Task: estimate the GFN1-xTB (tight binding) result for WMoSSe3 (P3m1) (-2.25% biaxial strain in the (0001) plane).
Answer: V/N 18.0 Å³ per atom

Q: What does MACE-MPA-0 (machine-learned potential) give for klockmannite CuSe (P63/mmc)?
A: The formation enthalpy is -0.13 eV atom⁻¹.
Measurements on it find a formation enthalpy of -39.5 kJ/mol (α, 298 K).

Q: What does PET-MAD-S 1.6 (machine-learned potential) give for CuAgS (No. 63) (under biaxial strain of +2.25% in the (100) plane)?
A: The strain energy E$_s$ is 1.897 meV/atom and the mean in-plane stress σ$_∥$ (positive = tensile) is 0.701 GPa.

Q: What does RPBE give for YSiGeNbO$_8$ (No. 119)?
A: The calculated lowest direct bandgap is 3.286 eV.

Task: estimate the CHGNet 0.3.0 (machine-learned potential) result for Co$_2$RuV$_3$Si$_3$ (No. 44) (under biaxial strain of +2.4% in the (001) plane).
Answer: strain energy E$_s$ 9.743 meV/atom and mean in-plane stress σ$_∥$ (positive = tensile) 4.559 GPa

Task: estimate the PET-MAD-S 1.6+D3(BJ) (machine-learned potential) result for antifluorite K$_2$Te (strained +4.5% in shear between [001] and [110]).
Answer: strain energy E$_s$ 1.724 meV/atom and shearing stress 0.290 GPa

Task: estimate the BLYP result for Pd2Si (Fm-3m) (+1.5% biaxial strain in the (001) plane).
Answer: DOS near E$_F$ (about ±0.2 eV) 0.489 states/eV per atom, average v$_F$ 6.877 10⁵ m/s, strain energy E$_s$ -2.244 meV/atom and mean in-plane stress σ$_∥$ (positive = tensile) 0.226 GPa

Task: estimate the GFN1-xTB (tight binding) result for MoNbS4 (P-6m2) (+2.4% biaxial strain in the (0001) plane, other dimensions held) (remark: without LO-TO splitting).
Answer: top zone-centre optical mode 386 cm-1

Q: What does PET-OMat-S (machine-learned potential) give for Ni$_4$N (No. 215)?
A: The formation enthalpy is 0.17 eV atom⁻¹.

Q: What does PET-OMAD-S+D3(BJ) (machine-learned potential) give for HfAsI (No. 156) (under biaxial strain of +2% in the (0001) plane)?
A: The V/N is 26.3 Å³ per atom.

Q: What does PBEsol give for TiW$_2$HfSi$_8$ (No. 38)?
A: The formation enthalpy is -0.32 eV atom⁻¹.

Task: estimate the PBE result for MgGeN$_2$ (No. 14) (under biaxial strain of +2% in the (010) plane).
Answer: calculated E$_g$ 1.98 eV
Experimentally, MgGeN2 (Pna21) has a band gap of 4.28 eV (film, optical transmittance).

Q: What does PET-MAD-S 1.6 (machine-learned potential) give for AlGa$_2$As$_3$ (No. 156) (P3m1 configuration, 33% heteroatomic pairs)?
A: The V/N is 22.9 Å³ per atom.

Task: estimate the r2SCAN result for zinc-blende SnC (No. 216).
Answer: V/N 16.0 Å³ per atom

Q: What does PET-MAD-S 1.6 (machine-learned potential) give for ZrHfCN (No. 123) (remark: without LO-TO splitting)?
A: The top zone-centre optical mode is 497 cm-1.

Q: What does PBE give for TbO2 (Fm-3m) (on the lattice of PrO2)?
A: The calculated E$_g$ is 0.20 eV.
In experiments on unstrained TbO2 (fluorite, Fm-3m), the band gap is 2.0 eV (powder, diffuse reflectance).

Task: estimate the PBEsol result for ordered NiGe$_{0.5}$Si$_{0.5}$ (No. 11) (+2.4% biaxial strain in (001), no Poisson relaxation).
Answer: DOS near E$_F$ (about ±0.2 eV) 0.277 states/eV per atom, strain energy E$_s$ 16.84 meV/atom and mean in-plane stress σ$_∥$ (positive = tensile) 8.540 GPa

Task: estimate the PBE+U result for VNa$_3$O$_4$ (No. 31).
Answer: largest local magnetic moment (spin contribution) 0.000 Bohr magnetons

Q: What does MACE-MPA-0 (machine-learned potential) give for ordered Ga$_{0.75}$Al$_{0.25}$As (No. 8)?
A: The V/N is 23.7 Å³ per atom.

Task: estimate the PET-OMat-S (machine-learned potential) result for AlGaInSb$_3$ (No. 156).
Answer: V/N 32.3 Å³ per atom

Q: What does GW (G₀W₀@PBE) give for ScNbO4 (P-4m2) (at 3 GPa)?
A: The calculated lowest direct bandgap is 3.357 eV.
Experimentally, ScNbO4 (monoclinic wolframite-type, P2/c) at ambient pressure has a band gap of 4.8 eV (powder, UV-vis diffuse reflectance).

Q: What does rev-vdW-DF2 give for TaWSe$_2$Te$_2$ (No. 156)?
A: The mass density is 9.083 g/cm³, the avg. NN distance r$_{NN}$ is 2.658 Å, the unit-cell edge length a is 3.487 Å, the c is 27.01 Å and the average nearest-neighbor distance at the 6-coordinate Ta site is 2.654 Å.

Q: What does PET-OMAD-S+D3(BJ) (machine-learned potential) give for Al4 S2 Se1 Te1 (P3m1) (P3m1 order with 25% unlike pairs)?
A: The V/N is 23.1 Å³ per atom.

Task: estimate the r2SCAN result for ordered Ta$_{0.6}$Nb$_{0.4}$C (No. 166) (under biaxial strain of +0.5% in the (0001) plane).
Answer: V/N 11.3 Å³ per atom

Task: estimate the PBE result for ordered Hf$_{0.5}$Zr$_{0.5}$B (No. 123).
Answer: mass density 8.379 g/cm³, avg. NN distance r$_{NN}$ 2.433 Å, unit-cell edge length a 3.441 Å, c 4.876 Å and average nearest-neighbor distance at the 6-coordinate B site 2.435 Å

Task: estimate the SevenNet-0 (machine-learned potential) result for NiAgPCl (No. 160).
Answer: V/N 16.4 Å³ per atom

Task: estimate the PBE+D3(BJ) result for rutile SnO$_2$.
Answer: V/N 12.7 Å³ per atom
As measured, it has a volume of 11.92 Å³/atom (diffraction).

Task: estimate the rev-vdW-DF2 result for SnPbCS (No. 160).
Answer: V/N 24.3 Å³ per atom

Q: What does LDA give for ordered In$_{0.75}$Ga$_{0.25}$Se (No. 156) (+1% uniaxial strain parallel to [0001])?
A: The calculated lowest direct bandgap is 0.318 eV.

Q: What does SevenNet-l3i5 (machine-learned potential) give for Al$_4$CoRhFe$_2$ (No. 123)?
A: The elastic stiffness constant C$_{44}$ is 120.2 GPa.

Task: estimate the PET-OMAD-S (machine-learned potential) result for Lu$_2$YLaO$_6$ (No. 6).
Answer: V/N 13.8 Å³ per atom

Task: estimate the HSE06@PBE result for AlInO$_3$ (No. 12) (6 GPa).
Answer: calculated E$_g$ 4.31 eV